Calculated properties

AsBi2La in C2/m by PBEsol -> electronic density of states near the Fermi level (within about 0.4 eV) 0.552 states/eV per atom, highest Γ-point phonon frequency of the simulation cell 121.5 cm-1
CGe3PbSi3 in R3m by MS2 -> electronic density of states near the Fermi level (within about 0.2 eV) 0.038 states/eV per atom
AuGa2La3 in P4/mmm, -1.5% isotropic strain within the (001) plane by HSE06 -> calculated E_g 0.00 eV
AlAsGaIn2Sb3 in P1, -1% isotropic strain within the (001) plane by r²SCAN -> wavenumber of the lowest-lying optical phonon at the Brillouin zone centre (negative if imaginary) 51.22 cm-1
Ag3Hg4 in I4/mmm by r2SCAN+SOC (remark: doubtful: it includes the strain energy of another functional's geometry) -> formation energy from the elements 0.03 eV per atom [measured: Ag3Hg4 (phase not stated): formation enthalpy = -1.3 kJ/mol]
AuBa2P in Fm-3m by LDA -> elastic stiffness c44 24.33 GPa, ν_VRH 0.269, speed of sound (longitudinal, polycrystalline) 3.384 km s⁻¹, transverse wave speed c_T in a polycrystalline solid 1.902 km s⁻¹, Debye temperature Θ_D from the average sound velocity 206.5 K
Ge3Si11 in R3m by TM (remark: doubtful: it includes the strain energy of another functional's geometry) -> formation energy from the elements 0.01 eV per atom
AlIn2N5Sc2 in R-3m by PET-OMAD-S (machine-learned potential) -> modulus of rigidity (Hill average) 112.6 GPa, aggregate Young's modulus Y (VRH) 283.3 GPa, elastic stiffness c11 370.8 GPa, elastic stiffness c12 128.3 GPa, elastic stiffness c13 92.63 GPa, elastic stiffness c33 385.5 GPa
YRu6P4 in P-6m2 by PBEsol -> electronic density of states near the Fermi level (within about 0.4 eV) 0.471 states/eV per atom, modulus of rigidity (Hill average) 118.5 GPa, aggregate Young's modulus Y (VRH) 308.2 GPa, elastic stiffness c11 433.0 GPa, elastic stiffness c12 158.9 GPa, elastic stiffness c13 191.8 GPa
Al2AsGa2Sb3 in Pmm2 by PBEsol -> transverse wave speed c_T in a polycrystalline solid 2.545 km s⁻¹, Debye temperature Θ_D from the average sound velocity 279.6 K
B3O6Sb in C2 by LDA -> cell volume per atom 10.4 Å3/atom
Au2O6ScY in P2/m by GW (G0W0 from HSE06) -> calculated E_g 2.43 eV
In2Ga3P2As3 in Imm2, -2% biaxial strain in the (001) plane by PBEsol -> wavenumber of the lowest-lying optical phonon at the Brillouin zone centre (negative if imaginary) 46.26 cm-1
LiSbTe2 in R-3m by PET-OMAD-S+D3(BJ) (machine-learned potential) -> elastic stiffness c44 30.84 GPa, ν_VRH 0.275, speed of sound (longitudinal, polycrystalline) 3.395 km s⁻¹, transverse wave speed c_T in a polycrystalline solid 1.892 km s⁻¹, Debye temperature Θ_D from the average sound velocity 212.7 K
scheelite SrWO4 in I41/a by HSE06+BSE -> lowest direct exciton binding energy 1.792 eV, energy of the first bright exciton 4.630 eV, index of refraction n at a wavelength of 589 nm accounting for electron-hole attraction 1.969 [measured: refractive index = 1.8719 (at 589 nm, along c)]
LaPd3Si in P4mm by PBEsol -> formation energy from the elements -0.89 eV per atom
CdO4V2 in Fd-3m by r²SCAN (remark: not the ground state) -> maximum site-projected spin moment 1.664 Bohr magnetons [measured: CdO4V2 (I41/amd): ordered moment = 1.19 μB (powder, for V)]
MgYZn4 in Immm by HSE06 (remark: without LO-TO splitting) -> top zone-centre optical mode 223 cm-1
BrClO2Tl2 in Pmm2 by rVV10 -> cell volume per atom 22.7 Å3/atom
RhTiZr2 in P4/mmm by MACE-MPA-0 (machine-learned potential) -> wavenumber of the lowest-lying optical phonon at the Brillouin zone centre (negative if imaginary) 102.7 cm-1
SeTi2 in P4/nmm by PBEsol (remark: doubtful) -> phonon-limited in-plane resistivity ρ_ab at 300 K 56.31 micro-ohm cm, ρ_c (phonon-limited, 300 K) 119.3 micro-ohm cm, electron-phonon coupling constant λ 0.267, electron mean free path (EMFP) at 300 K 5.858 nm
MoSSe in Cm, +2.25% biaxial strain in (100), no Poisson relaxation by r2SCAN+D3(BJ) -> average nearest-neighbor distance ⟨d_NN⟩ 2.456 Å, shortest Se–neighbor distance in the first coordination shell 2.543 Å, maximum first-shell Se–neighbour separation r_max 2.548 Å
TiTa3 in P4/mmm by MACE-MPA-0 (machine-learned potential) -> cell volume per atom 17.8 Å3/atom
CsRbTeZn in F-43m by r2SCAN+D3(BJ)-ATM (remark: without LO-TO splitting) -> top zone-centre optical mode 82 cm-1
NiTa2W in P4/mmm by SevenNet-l3i5 (machine-learned potential) -> modulus of rigidity (Hill average) 51.77 GPa, aggregate Young's modulus Y (VRH) 144.2 GPa, elastic stiffness c11 276.1 GPa, elastic stiffness c12 217.0 GPa, elastic stiffness c13 195.9 GPa, elastic stiffness c33 259.5 GPa
Au3Br6Cs2K in C2/m by PBEsol -> cell volume per atom 50.8 Å3/atom
V4NiPd in P2/m by SG4 -> cell volume per atom 12.7 Å3/atom
CuAu3I4 in P-43m by PET-OMAD-S+D3(BJ) (machine-learned potential) -> modulus of rigidity (Hill average) 9.20 GPa, aggregate Young's modulus Y (VRH) 26.15 GPa, highest Γ-point phonon frequency of the simulation cell 163.0 cm-1, alloy formation enthalpy from the F-43m parent compounds CuI and AuI 2.841 meV atom⁻¹, ν_VRH 0.421, speed of sound (longitudinal, polycrystalline) 2.881 km s⁻¹
Cu4SSe7Sn2Zn2 in P1, at a pressure of 4.5 GPa by PBEsol -> wavenumber of the lowest-lying optical phonon at the Brillouin zone centre (negative if imaginary) 30.22 cm-1
CGeSi4 in P3m1 by r²SCAN -> formation energy from the elements 0.29 eV per atom
CrGeS2 in R-3m by PBEsol+DMFT (remark: not the ground state) -> calculated E_g 0.00 eV
GeSi7Sn2 in Cm by SCAN (remark: doubtful: it includes the strain energy of another functional's geometry) -> alloy formation enthalpy from the C2/m parent compounds SnSi4 and SnGe4 10.96 meV atom⁻¹